First-principles data

At the WC level, rhombohedral ScAgSeTe (R3m) shows a calculated band gap of 0.27 eV.
At the PET-OMAD-S (machine-learned potential) level, orthorhombic Au$_{2}$TlNaI$_{4}$ (I222) (remark: doubtful: it relaxed to a cell whose proportions differ from the given one's by over 8%) shows a lowest ω$_{opt}$(Γ) (< 0 if imaginary) of 24.85 cm-1.
At the PBEsol level, monoclinic ordered Au$_{2}$SiTe$_{0.5}$Se$_{2.5}$ (Cm) shows a bulk elastic modulus of 25 GPa.
According to WC, tetragonal Ni$_{6}$TaSb (P4/mmm) has a N(E) within ~0.2 eV of E$_{F}$ of 0.738 states/eV per atom.
According to PET-OMat-S (machine-learned potential), cubic ZnAgZr$_{6}$ (Pm-3) (remark: without LO-TO splitting) has an ω$_{max}$(Γ) of 226 cm-1.
Measurements on CrBiO3 (C2/c) find an ordered moment of 2.55 μB (for Cr, by neutron diffraction). At the r2SCAN level, rhombohedral CrBiO$_{3}$ (R3c) (remark: not the ground state) shows a maximum spin magnetic moment on a single atom of 2.838 μB.
At the HSE06 level, orthorhombic SnPb$_{3}$S$_{2}$Se$_{2}$ (Pmm2) (+1% uniaxial strain along [100]) shows a length of lattice vector a of 4.295 Å, a lattice constant b of 6.046 Å, a unit cell dimension c of 8.544 Å, a mass per unit volume of 7.204 g/cc, a mean nearest-neighbour distance of 2.937 Å and a distance from lead to the closest atom in its first coordination shell of 2.956 Å.
According to MACE-MPA-0 (machine-learned potential), rhombohedral Zn$_{5}$MgSe$_{6}$ (R32) (remark: without LO-TO splitting) has an ω$_{max}$(Γ) of 266 cm-1.
At the HSE06 level, rhombohedral Ba$_{2}$KO$_{6}$I (R-3) (+1.6% uniaxial strain along [11-20]) (remark: doubtful: the cells may differ in a second way, such as a distortion that only some of them made, so their differences needn't come from the stated change) shows a calculated band gap of 4.74 eV.
According to rVV10, face-centered cubic Ar (+1.6% biaxial strain in the (111) plane, other dimensions held) has an energy difference ΔE with respect to the unstrained lattice of 0.425 meV atom⁻¹ and an average in-plane stress (tensile positive) of 0.172 GPa.
According to r2SCAN, VAu2 (Cmcm) (-1% biaxial strain in the (001) plane) has a magnetization M of 0.00 μ_B/atom.
According to PBEsol, monoclinic Zn$_{3}$Cd$_{3}$SeTe$_{5}$ (P2/m) (at 1.5 GPa) has a V/N of 23.5 Å3/atom.
According to WC, tetragonal Pt$_{2}$MnTi (P4/mmm) has a formation enthalpy of -0.71 eV atom⁻¹.
According to PBEsol, trigonal Rh$_{3}$MnSc$_{2}$ (P-3m1) has a formation enthalpy of -0.71 eV atom⁻¹.
According to PBEsol, orthorhombic ordered KLi$_{2}$Sb$_{0.5}$As$_{0.5}$ (Pmm2) (+0.75% biaxial strain in the (001) plane) has a calculated E$_{g}$ (direct) of 0.743 eV.
At the SevenNet-l3i5 (machine-learned potential) level, rhombohedral Al$_{7}$As$_{3}$Bi$_{4}$ (R3m) shows a C$_{44}$ of 15.20 GPa, a Poisson's ratio (Voigt–Reuss–Hill average) of 0.344, a speed of sound (longitudinal, polycrystalline) of 3.599 km/s, a polycrystalline shear wave velocity of 1.754 km/s and a Debye temperature from elastic wave velocities of 191.4 K.
At the PET-OMAD-S (machine-learned potential) level, rhombohedral Cd$_{4}$SnS$_{3}$Se$_{2}$ (R3m) (remark: without LO-TO splitting) shows an ω$_{max}$(Γ) of 275 cm-1.
According to optB88-vdW, orthorhombic AgCuSb$_{2}$O$_{4}$ (Pmn2$_{1}$) (remark: doubtful: it includes the strain energy of another functional's geometry) has a formation enthalpy of -0.94 eV atom⁻¹.
According to rev-vdW-DF2, tetragonal NbTiTe (P4/nmm) has a calculated band gap of 0.00 eV.
At the HSE06 level, orthorhombic SrS$_{3}$ (Aea2) (+2.4% biaxial strain in the (001) plane, other dimensions held) shows a calculated E$_{g}$ (direct) of 2.226 eV, a harmonic mean of the directional hole effective masses of 0.781 m_0, an energy difference ΔE with respect to the unstrained lattice of 5.962 meV atom⁻¹ and an average in-plane stress (tensile positive) of 1.616 GPa.
According to r2SCAN, CdZnSnO4 (Pmma) (-1% uniaxial strain along [001]) (remark: doubtful) has a harmonic mean of the directional hole effective masses of 3.158 m_0.
At the HSE06 level, orthorhombic AuGe$_{4}$ (Ccce) shows a formation enthalpy of 0.24 eV atom⁻¹.
At the LDA level, monoclinic RuO$_{4}$ (C2/c) (at 3 GPa) shows a calculated E$_{g}$ (direct) of 2.562 eV.
At the PBEsol+DMFT level, tetragonal NiSc$_{2}$Li (P4/mmm) (on the lattice of MgSc2Ni) shows a largest long-lived d-shell local moment in the paramagnetic state of 0.070 μB, an instantaneous d-shell moment (maximum over sites) of 1.036 μB and a mass enhancement factor of 1.070.
According to r2SCAN, Ti6MoFe (I4/mmm) (+0.75% uniaxial strain along [001]) has a length of lattice vector a of 4.348 Å, a unit cell dimension c of 13.43 Å, a mass per unit volume of 5.742 g/cc, a mean nearest-neighbour distance of 2.685 Å, a distance from molybdenum to the closest atom in its first coordination shell of 2.621 Å and a d$_{max}$ from Mo to its first coordination shell of 2.621 Å.
At the PBEsol level, MgCu2-type Al$_{2}$La shows a V/N of 21.8 Å3/atom.
According to r²SCAN+D3(BJ), monoclinic SnHfS$_{4}$ (C2/m) (+1.5% biaxial strain in the (100) plane) has a V/N of 23.3 Å3/atom.
According to PBEsol, Hg2Cd3S5 (R3m) has a V/N of 25.1 Å3/atom.
According to HSE06, rhombohedral ordered Ge$_{1.5}$Si$_{1.5}$N$_{4}$ (R3) (+3% uniaxial strain along [0001]) has a V/N of 10.5 Å3/atom.
According to r2SCAN, monoclinic ZrCu$_{2}$Tl$_{2}$Se$_{4}$ (C2/m) has a mean distance between the zirconium site and the 6 closest atoms of 2.726 Å.
According to MS-B86bl, monoclinic PtTaSe$_{4}$ (P2/m) (remark: doubtful: it includes the strain energy of another functional's geometry) has a ΔE relative to the P-3m1 ordered structure (0% unlike pairs) of 93.76 meV atom⁻¹.
At the r2SCAN level, LiNiGa6 (P4/mmm) shows a calculated band gap of 0.00 eV.